DFT results

| Compound | Space group | System | Functional | Remark | Result | observed |
|---|---|---|---|---|---|---|
| Mn3Ge | Pm-3m | - | WC | doubtful: it includes the strain energy of another functional's geometry | formation energy from the elements 0.0 eV per atom | - |
| β-molybdenum digermanide | - | (001) face, 16.4 Å film | GGA-PBE | doubtful: it includes the strain energy of another functional's geometry | surface energy σ 1.4 J m⁻² | - |
| Ta2NbRu3 | P4/mmm | neutral tantalum monovacancy, 24-atom cell, from the pure elements | PW91 | doubtful: it includes the strain energy of another functional's geometry | E_form 1.3 eV | - |
| MoSnSi | P3_212 | (0001) face, 11.7 Å film | vdW-DF-cx | doubtful: it includes the strain energy of another functional's geometry | surface energy σ 1.6 J m⁻² | - |
| FeCoSi4 | R-3m | (11-20) face, 3.8 Å film | r2SCAN meta-GGA | doubtful | surface energy σ 1.7 J m⁻² | - |
| Ga2AlAs3 | P3m1 | (11-20) face, 10.1 Å film | DFT-LDA | doubtful: it includes the strain energy of another functional's geometry | surface energy σ 0.8 J m⁻² | - |
| ordered Sn0.5Ge0.5 | Fmmm | (100) face, 5.5 Å film | GGA-PBE | - | mean distance to the closest neighbouring atom 2.694 Å; distance between the top and bottom atomic planes of the slab 2.770 Å; minimum distance between any two atoms 2.534 Å | - |
| ThCr2Si2-type SrCo2P2 | I4/mmm | - | PET-OMat-S (machine-learned potential) | - | formation energy from the elements -0.9 eV per atom | - |
| trigonal tellurium | P3_121 | (10-11) face, 12.8 Å film | GGA-PBE | - | E_vac − E_F 4.5 eV | Te (A8, P3121): work function = 4.73 eV (thermionic) |
| In4Sn | C2/m | (010) face, 5.3 Å film | GGA-PBE | - | average DOS within approximately ±0.2 eV of the Fermi level 0.518 states/eV per atom | - |
| RhAl5 | Amm2 | neutral rhodium monovacancy, 36-atom cell, Rh-rich | GGA-PBE | doubtful: it includes the strain energy of another functional's geometry | E_form 2.7 eV | - |
| InSe (indium monoselenide) | R3m | two-dimensional crystal, 2 layers | PBE+D3 | - | electron affinity (EA) 4.6 eV | InSe (layered, R3m): electron affinity = 4.45 eV (few layers) |